Computed values

With r2SCAN, at 300 K with vibrations, we obtain for Na2GeO3 in Cmc21 a vibrationally corrected r²SCAN volume at 300 K of 14.02 Å³/atom. Experiment gives it a volume of 13.83 Å³/atom (diffraction). With r2SCAN+rVV10, at 300 K with vibrations, we obtain for CsAsS3 in C2/m a vibrationally corrected r²SCAN volume at 300 K of 31.81 Å³/atom. With r2SCAN, at 300 K with vibrations, we obtain for MnTi2N3 in P-3m1 a vibrationally corrected r²SCAN volume at 300 K of 9.63 Å³/atom. Calculations on Au2Ti4N3 in P-3m1 with r2SCAN, at 300 K with vibrations yield a vibrationally corrected r²SCAN volume at 300 K of 12.25 Å³/atom. With r2SCAN+rVV10, at 300 K with vibrations, we obtain for ordered Cs2In1.5Al0.5SiP4 in P21212 a vibrationally corrected r²SCAN volume at 300 K of 28.15 Å³/atom.